We ran LDA on In2AsSb (P-4m2, No. 115) (external pressure of 4.5 GPa) and found that its calculated band gap is 0.00 eV. Experiment gives InAs0.50Sb0.50 (alloy, zinc blende, F-43m) a band gap of 0.11 eV (film, 5 K, magneto-infrared transmission).
We ran PET-MAD-S 1.6 (machine-learned potential) on NaLaAl2Ge2 (Pmm2) and found that its volume is 23.7 Å³/atom.
When CaAgGe (P-62m, No. 189) (+0.5% isotropic strain within the (0001) plane) is calculated with PBE, the density of states within about 0.2 eV of the Fermi level is 0.573 states/eV per atom, the energy relative to the unstrained cell is 0.319 meV/atom and the mean in-plane stress, positive in tension is 0.449 GPa.
We ran PBE on NbW2Mo2 (Fmm2, No. 42) (+1.5% isotropic strain within the (001) plane) and found that its volume is 16.6 Å³/atom.